* aluminum nitride in P4_2/mnm, #136, +2% biaxial strain in the (110) plane: DFT-r2SCAN volume 11.1 Å³/atom; vs experimental value: unstrained AlN (P63mc): volume = 10.43 Å³/atom (diffraction)
* In3GaP3As in R3m, #160: optB86b-vdW (remark: doubtful: it includes the strain energy of another functional's geometry) formation energy -0.21 eV/atom
* Ta3B4 in Immm: DFT-PBEsol volume 10.2 Å³/atom; vs experimental value: volume = 10.30 Å³/atom (diffraction)
* Ga3Al2N5 in I-4m2, at 4 GPa: DFT-HSE06 theoretical band gap 3.95 eV; vs experimental value: Al0.4Ga0.6N (alloy, wurtzite, P63mc): band gap = 4.22 eV (film, 295 K, optical transmission)
* Ga2AlNP2 in Imm2, #44, -3% biaxial strain in the (001) plane, other dimensions held: PET-OMAD-S+D3(BJ) (machine-learned potential) energy relative to the unstrained cell 24.74 meV/atom, mean in-plane stress, positive in tension -8.653 GPa
* LaNiCu2 in R3m: PBEsol+SOC theoretical band gap 0.00 eV
* Sn2GeSi5 in P-42m, #111: TPSS (remark: doubtful: the gap is so narrow that the bands may be inverted) mean electron effective mass 0.13 m_e
* Y5Te in P4/mmm, #123: PET-OMat-S (machine-learned potential) formation energy -0.37 eV/atom
* Sr2CdO3 in Imm2, #44, +2.4% biaxial strain in the (001) plane: DFT-HSE06 theoretical band gap 2.68 eV
* HfZr2S6 in C2/m, #12: PET-OMat-S+D3(BJ) (machine-learned potential) formation energy -1.62 eV/atom
* TaVAl2 in P4/mmm, #123: RPA@r2SCAN formation energy -0.23 eV/atom
* Ga2Al3P3As2 in R3m, #160, +1% biaxial strain in the (0001) plane, other dimensions held: HSEsol theoretical smallest direct gap 2.022 eV